Calculated properties

r2SCAN+rVV10 run on cesium hexachloroantimonate in R-3 finished: hole effective mass in the heaviest direction = 8.69 m_e, splitting between the top two valence bands at the VBM = 0.13 eV, closest approach in energy of the next band to the lowest conduction band in the vicinity of the CBM = 3.78 eV, smallest energy separation to the next band among states near the valence band maximum = 0.00 eV, largest effective mass of either carrier type along any direction = 8.69 m_e, max(m*_DOS,e, m*_DOS,h) = 15.13 m_e
GGA-PBEsol run on Ta2CP in P63/mmc finished: electron-phonon resistivity at 300 K = 14 micro-ohm cm
r²SCAN run on Li5Sc3 in P4/mmm finished: net magnetization = 0.0 μ_B/atom
PBEsol with the coupling to phonons run on Sr2GaAlSi2 in Pmm2 finished: Sommerfeld constant γ = 11.62 mJ/(mol K²)
r2SCAN, of the electrons alone run on NaAg2Cl3 in I4/mmm finished: refraction index = 1.939, birefringence = 0.033
r²SCAN run on Ni3SbH in Pm-3m finished: heat of formation = -0.1 eV per atom
r²SCAN run on ordered Na0.5Li0.5F in R-3m finished: ρ_calc = 2.82 g/cm3, energy above the convex hull of competing phases = 42 meV atom⁻¹, atomisation energy per atom = 4.12 eV per atom
r2SCAN+D4 run on As2Te3O11 in P-1 finished: net magnetization = 0.0 μ_B/atom
HSE06 run on SrCuBi in P63/mmc finished: V/N = 28 Å³ per atom
r²SCAN run on Na2ScIO6 in R-3 finished: heat of formation = -1.8 eV per atom
PET-MAD, in a cluster expansion on structures that the potential relaxed and DFT didn't run on NaGaAl in P4/nmm, pair: Al Ga (remark: or higher) finished: temperature at which the structure becomes fully disordered in a cluster expansion trained on machine-learning potential energies = 4000 K
G₀W₀@r2SCAN (with r2SCAN's spin-orbit coupling added) run on HgCrO4 in Pmn21 finished: calculated direct QP gap (G₀W₀+SOC) = 3.76 eV, calculated G0W0+SOC direct–fundamental gap difference = 0.18 eV
r²SCAN run on UNi2B2 in I4/mmm finished: heat of formation = -0.3 eV per atom
HSE06 run on LiSr2MnH6 in Fm-3m finished: calculated energy band gap = 3.4 eV
r²SCAN run on NiCr2Se4 in C2/m finished: V/N = 19 Å³ per atom
GW (G₀W₀@r2SCAN) run on sodium metasilicate in Cmc21 finished: calculated energy band gap = 7.5 eV
r2SCAN, of the electrons alone, at long wavelengths run on KPH2 in Imm2 finished: refraction index = 1.752, birefringence = 0.178
r²SCAN run on Pt2CuGa in P4/mmm finished: V/N = 14 Å³ per atom
Boltzmann equation in PET-OMAD (on a structure that the potential relaxed and DFT didn't) run on Zn2AlTaN4 in I-4, temperature: 300, grain: 20 finished: Tr(κL)/3 at room temperature (BTE, ML interatomic potential) = 41.10 W/mK, largest principal value of the lattice thermal conductivity tensor at room temperature (machine learning interatomic potential, phonon BTE) = 43.90 W/mK, smallest eigenvalue of κ_lat (ML potential, phonon BTE, T = 300 K) = 39.7 W/mK, max-to-min anisotropy ratio of the phonon thermal conductivity at room temperature from BTE calculations with a machine-learned force field = 1.11, mean phonon thermal conductivity κph at room temperature for isotopically pure material (Boltzmann transport, machine-learned force field) = 42.80 W/mK, MLIP-predicted mean relative line width of the phonon modes at room temperature from the Peierls-Boltzmann equation = 1.1 %
r²SCAN run on YAlGe in P-6m2 finished: V/N = 21 Å³ per atom [expt.: YAlGe (Cmcm): volume = 20.31 Å³/atom (diffraction)]
r2SCAN+rVV10 run on Hf3N2S in P63/mmc finished: hyperbolic bandwidth = 0.00 eV, chroma C* = 7, L* = 88, colour coordinate a* = -6, yellowness (b*) = 3, lowest principal plasma energy = 3.18 eV
HSE06 run on YZnAsO in R-3m finished: calculated energy band gap = 1.5 eV [expt.: YZnAsO (P4/nmm): band gap = 1.9 eV (optical)]
GGA-PBEsol run on CaMoO3 in Pnma finished: ρ_calc = 5.28 g/cm3, D(EF) = 0.50 per eV per atom [expt.: density = 5.171 g/cm³ (perovskite type, X-ray cell volume)]
GGA-PBEsol run on BaLa2ZnO5 in I4/mcm finished: ρ_calc = 6.92 g/cm3
Boltzmann equation in PET-MAD, on a structure that the potential relaxed and DFT didn't run on sodium iodide in P63/mmc, temperature: 250 finished: fractional contribution of the wave-like channel to κph at T = 250 K from the BTE using a machine-learning potential (MLP) = 5 %, 4ph share of the total scattering rate of heat-carrying phonons at 250 K (phonon BTE with an ML potential) = 19 %, phonon MFP at 50% of cumulative κL at 250 K from the Boltzmann transport equation with an MLIP = 13.2 nm
r²SCAN run on NaCu3O2 in R-3m finished: ρ_calc = 4.69 g/cm3
PBEsol with the coupling to phonons run on La2NiPt in Amm2 finished: Sommerfeld constant γ = 10.44 mJ/(mol K²)
r2SCAN+rVV10 run on Na2SrO2 in P-3m1 finished: V/N = 15 Å³ per atom
r²SCAN run on niobium dihydride in P63mc finished: V/N = 8 Å³ per atom [expt.: NbH2 (Fm-3m): volume = 7.92 Å³/atom (diffraction)]
G₀W₀@r2SCAN run on Hg3TaOF5 in P1 finished: calculated difference between the direct and fundamental G0W0 band gaps without excitonic effects = 0.05 eV
derived from r2SCAN and from harmonic phonons (PBEsol) run on CrV4CN4 in Amm2 finished: ρc_v (PBEsol, harmonic, 298 K) = 3.16 MJ/(m³·K)
HSE06 run on TlSr2FeO5 in P4/mmm finished: calculated min. direct gap = 1.04 eV